Within vdW-DF-cx, Zr3C2 (R-3c) is found to have a N(E) within ~0.4 eV of EF of 0.623 states/eV per atom. The (010) face of AlB2N3 (Cm, No. 8) (5.3 Å thick film) was studied in DFT (PBE), where its calculated direct band gap equals 2.494 eV. A Se_{P} center in BaPPt (P2_13, No. 198) (1-in-8 replacement) was studied in DFT (PBE), where its energy of substitution equals 0.1 eV. Al3CuHf2 (Cm, No. 8) was studied in DFT (PBEsol), where its V/N equals 17 Å³ per atom. Ge2SeSnTe2 (P3m1, No. 156) was studied in DFT (PBEsol), where its elastic stiffness c33 equals 53.79 GPa, its elastic stiffness c44 equals 36.35 GPa, its νH equals 0.234, its speed of sound (longitudinal, polycrystalline) equals 3.612 km s⁻¹, its transverse elastic wave velocity in the polycrystal equals 2.128 km s⁻¹ and its Debye temperature (elastic) equals 236.8 K. When GaSe (phase not stated) is measured, the electron affinity is 3.35 eV. Within HSE06 hybrid DFT, a sheet of beta-GaSe (P63/mmc) (3 layers) is found to have an electron affinity χ of 3.7 eV. ordered TiSnS3.5Te0.5 (Pm, No. 6) was studied in PBE+D3(BJ), where its lattice constant a equals 6.183 angstrom, its b equals 3.553 angstrom and its c-axis lattice parameter equals 11.87 angstrom. The (11-20) face of As2Mn2Sr (P-3m1, No. 164) (5.9 Å thick film) was studied in DFT (PBEsol) (remark: not the ground state), where its calculated bandgap equals 0.0 eV. The (010) face of orthorhombic nickel monogermanide (5.2 Å thick film) was studied in DFT-LDA (remark: doubtful: it includes the strain energy of another functional's geometry), where its surface energy γ equals 1.7 J/m^2. Within r2SCAN+D4, a Si_{Ga} center in GaTh2 (I4/mcm, No. 140) (1-in-8 replacement) is found to have an energy of substitution of -0.4 eV. The (110) face of CoGeNiSi (Pmm2, No. 25) (4.4 Å thick film) was studied in DFT (PBEsol) (remark: doubtful: the cells may differ in a second way, such as a distortion that only some of them made, so their differences needn't come from the stated change), where its N(E) within ~0.2 eV of EF equals 0.897 states/eV per atom. Within r2SCAN meta-GGA, Bi4P4TeS5 (P2/m) is found to have a N(E) within ~0.4 eV of EF of 0.317 states/eV per atom. Within PBE+D3, a C_{N} center (site 3 of 4) in trigermanium tetranitride (P31c, No. 159) (1-in-16 replacement) (remark: doubtful: it includes the strain energy of another functional's geometry) is found to have an energy of substitution of 2.6 eV. Within DFT (PBE), Ti substituting for Zr in ZrCl3 (P63/mcm) (25% Ti) (remark: doubtful) is found to have a N(E) within ~0.4 eV of EF of 0.293 states/eV per atom, a spin polarization near the Fermi level of 47.92 %, a cell spin magnetic moment of 0.660 μ_B and a maximum site-projected spin moment of 0.528 μ_B. In the lab, bulk KLaO4Ti (P4/nmm) shows a band gap of 4.09 eV (powder). The (100) face of layered perovskite KLaO4Ti (3.8 Å thick film) was studied in DFT (PBEsol), where its calculated direct band gap equals 3.705 eV. As measured, CsPbBr3 (Pnma) has a volume of 39.66 Å³/atom (293 K, diffraction). Within PET-OMAD-S (machine-learned potential), CsPbBr3 (I4/mcm) is found to have a V/N of 39 Å³ per atom.